Computed values

KAu3In4 (space group C2/m) by r2SCAN -> bulk resistivity at room temperature 30.9 μΩ cm
A15 V3As (space group Pm-3n) by PBEsol -> bulk resistivity at room temperature 60.7 μΩ cm
NaPd3Si2 (space group Imm2, no. 44) by r2SCAN -> bulk resistivity at room temperature 28.1 μΩ cm
Sc4ZrN4 (space group I4/m) by r2SCAN -> bulk resistivity at room temperature 27.1 μΩ cm
Pt3GaB (space group R32, no. 155) by r2SCAN -> bulk resistivity at room temperature 51.5 μΩ cm
Sc2TiN2 (space group Immm) by PBEsol -> bulk resistivity at room temperature 23.6 μΩ cm
Hf2CS MAX phase (space group P63/mmc, no. 194) by r2SCAN -> bulk resistivity at room temperature 14.2 μΩ cm
LaPd2Al2 (space group P4/nmm, no. 129) by r2SCAN -> bulk resistivity at room temperature 52.8 μΩ cm
YZr3N4 (space group Cmmm) by r2SCAN -> bulk resistivity at room temperature 17.6 μΩ cm
RhPd (space group R-3m, no. 166) by PBEsol -> bulk resistivity at room temperature 10.3 μΩ cm
TiV3Zn2C2 (space group P3m1, no. 156) by r2SCAN -> bulk resistivity at room temperature 85.1 μΩ cm
Zr2SbO2 (space group I4/mmm, no. 139) by PBEsol -> bulk resistivity at room temperature 36.6 μΩ cm
Hf4AlC3 (space group P63/mmc, no. 194) by r2SCAN -> bulk resistivity at room temperature 19.9 μΩ cm
Tb2PtAl4Si2 (space group I4/mmm) by r2SCAN -> bulk resistivity at room temperature 27.4 μΩ cm
ZrGeTe (space group P4/nmm, no. 129) by PBEsol -> bulk resistivity at room temperature 33.7 μΩ cm; vs measured: resistivity 50 μΩ cm (tetragonal ZrSiS-type (PbFCl-type), single crystal, in the basal plane, 300 K, four-point ac resistivity)
CuAsSe (space group Pmn21, no. 31) by PBEsol -> bulk resistivity at room temperature 31.7 μΩ cm